Calculated properties

DFT (PBE) gives a thin (001)-oriented layer of SiO₂ (about 7 Å thick, with S for the outermost O) an electron affinity χ of 4.2 eV.

DFT (PBEsol) gives ordered Sn₀.₁₈₇₅Si₀.₃₁₂₅Ge₀.₅ in P1 a calculated HOMO-LUMO gap of 0.034 eV.

When Sn4Pd (Ccce) is measured, the volume is 23.55 Å³/atom (diffraction). PET-OMat-S (machine-learned potential) predicts that Sn₄Pd in Ccce has a V/N of 25 Å³ per atom.

Experimentally, MgO (Fm-3m) has a mean surface energy of 1 J/m² (298 K, in vacuum). DFT (PBE) gives the (10-10) surface of wurtzite MgO in P63mc (14.3 Å film) (remark: doubtful: it includes the strain energy of another functional's geometry) a surface energy σ of 1.4 J m⁻².

DFT (PBEsol) gives PdSeS in P2₁/c a lattice parameter a of 5.670 Å, a b-axis lattice constant of 7.677 Å, a lattice constant c of 5.576 Å, a ρ_calc of 5.951 g/cm3, an avg. NN distance rNN of 2.278 Å and an angle between the a and c axes of the conventional cell of 90.63 deg.

DFT (PBEsol) gives CoRh in P-6m2 a lattice parameter a of 2.619 Å, a lattice constant c of 4.131 Å, a ρ_calc of 10.95 g/cm3, an avg. NN distance rNN of 2.560 Å and a minimum atomic pair distance r_min of 2.560 Å.

DFT (PBE) predicts that C at the As position in wurtzite GaAs in P6₃mc (25% C) has a lattice parameter a of 3.807 Å, a lattice constant c of 6.644 Å, a mean dopant–neighbour distance over the 4 closest atoms of 2.179 Å and a relative variation of the volume per atom of -13.08 %.

PET-MAD-S 1.6 (machine-learned potential) gives Mg₃B₂S₆ in Pnnm an E_form of -1.1 eV atom⁻¹.